Calculated properties

Task: estimate the DFT-HSE06 result for InIrVLi in F$\bar{4}$3m, cubic.
Answer: computed least direct gap 1.03 eV

When InCd2CuSe4 (alloy, F-43m) is measured, the band gap is 1.05 eV.
Task: estimate the DFT-HSE06 result for InCd$_{2}$CuSe$_{4}$ in I$\bar{4}$2m, tetragonal.
Answer: computed least direct gap 1.04 eV

Task: estimate the DFT-HSE06 result for ZnLiP in P6$_{3}$mc, hexagonal.
Answer: computed least direct gap 2.06 eV

Q: What does DFT-HSE06 give for ZnSrAsF in P4/nmm, tetragonal?
A: The computed least direct gap is 1.51 eV.

Task: estimate the DFT-HSE06 result for LuTlSe$_{2}$ in R$\bar{3}$m, rhombohedral.
Answer: computed least direct gap 2.51 eV and computed band gap with spin-orbit coupling 1.28 eV

Q: What does DFT-HSE06 give for Hf$_{2}$CN$_{4}$ in P$\bar{3}$m1, trigonal?
A: The computed least direct gap is 3.87 eV and the computed band gap with spin-orbit coupling is 3.53 eV.

Task: estimate the DFT-r2SCAN result for NaGeIO$_{6}$ in P312, trigonal.
Answer: computed least direct gap 3.57 eV

Q: What does DFT-HSE06 give for WAlBiO$_{6}$ in P3, trigonal?
A: The computed least direct gap is 3.52 eV.

In experiments on GaInS3 (P61), the band gap is 2.73 eV (imaging spectroscopic ellipsometry).
Task: estimate the DFT-HSE06 result for GaInS$_{3}$ in Ama2, orthorhombic.
Answer: computed least direct gap 2.97 eV

Task: estimate the DFT-HSE06 result for CsPSe$_{2}$ in C2/m, monoclinic.
Answer: computed least direct gap 2.12 eV, density 3.18 g/cm³ and energy above competing phases 98 meV/atom

Task: estimate the DFT-HSE06 result for WSc$_{2}$N$_{4}$ in Fd$\bar{3}$m, cubic.
Answer: computed least direct gap 2.00 eV

Q: What does DFT-HSE06 give for CdNaP in P6$_{3}$/mmc, hexagonal?
A: The computed least direct gap is 1.10 eV.

Task: estimate the DFT-HSE06 result for montroydite (HgO).
Answer: computed least direct gap 2.86 eV

When PtO (P42/mmc) is measured, the density is 14.1 g/cm³.
Q: What does DFT-HSE06 give for tetragonal PtO?
A: The computed least direct gap is 1.09 eV, the density is 13.76 g/cm³ and the energy above competing phases is 10 meV/atom.

Q: What does DFT-HSE06 give for Mo$_{2}$YLiO$_{8}$ in P$\bar{1}$, triclinic?
A: The computed least direct gap is 4.74 eV.

Q: What does DFT-HSE06 give for LaAsO4 in I41/a?
A: The computed least direct gap is 6.35 eV, the density is 5.79 g/cm³ and the energy above competing phases is 9 meV/atom.

Q: What does DFT-HSE06 give for AuRb in P2$_{1}$2$_{1}$2$_{1}$, orthorhombic?
A: The computed least direct gap is 0.85 eV.

Q: What does DFT-r2SCAN give for BeLi$_{6}$O$_{4}$ in P$\bar{4}$3m, cubic?
A: The computed least direct gap is 6.14 eV.

Q: What does DFT-HSE06 give for Sn$_{2}$Rb$_{2}$O$_{3}$ in R$\bar{3}$m, rhombohedral?
A: The computed least direct gap is 1.74 eV.

Q: What does DFT-HSE06 give for Mo$_{2}$AlCsO$_{8}$ in P$\bar{3}$m1, trigonal?
A: The computed least direct gap is 5.59 eV, the density is 3.56 g/cm³ and the energy above competing phases is -29 meV/atom.

Task: estimate the DFT-HSE06 result for Na$_{3}$PO$_{3}$S in R3c, rhombohedral.
Answer: computed least direct gap 5.25 eV

Q: What does r2SCAN+rVV10 give for In$_{2}$SrCl$_{4}$ in I$\bar{4}$2d, tetragonal?
A: The computed least direct gap is 3.24 eV.

Q: What does DFT-HSE06 give for BaY2Se4 in Pnma?
A: The computed least direct gap is 2.16 eV.

Task: estimate the DFT-HSE06 result for Li$_{2}$B$_{3}$N$_{3}$Br$_{2}$ in P321, trigonal.
Answer: computed least direct gap 5.05 eV

Task: estimate the r2SCAN+rVV10 result for Mo2O6·H2O in R3.
Answer: computed least direct gap 3.06 eV

Task: estimate the DFT-HSE06 result for Cs2TlInF6 in Fm-3m.
Answer: computed least direct gap 5.84 eV

Q: What does DFT-HSE06 give for TlBSe3 in Cc?
A: The computed least direct gap is 2.13 eV.

As measured, Na2KSb (Fm-3m) has a band gap of 1.0 eV.
Task: estimate the DFT-HSE06 result for Na$_{2}$KSb in Fm$\bar{3}$m, cubic.
Answer: computed least direct gap 1.50 eV

Q: What does DFT-HSE06 give for Cd$_{3}$Te$_{2}$I$_{2}$ in P$\bar{4}$m2, tetragonal?
A: The computed least direct gap is 2.16 eV.

Task: estimate the DFT-HSE06 result for RuMg$_{2}$H$_{6}$ in R$\bar{3}$, rhombohedral.
Answer: computed least direct gap 4.57 eV

Q: What does DFT-HSE06 give for SbSCl in Pnma, orthorhombic?
A: The computed least direct gap is 2.52 eV and the computed band gap with spin-orbit coupling is 2.21 eV.

Task: estimate the DFT-r2SCAN result for AsPSe3 in R3.
Answer: computed least direct gap 1.09 eV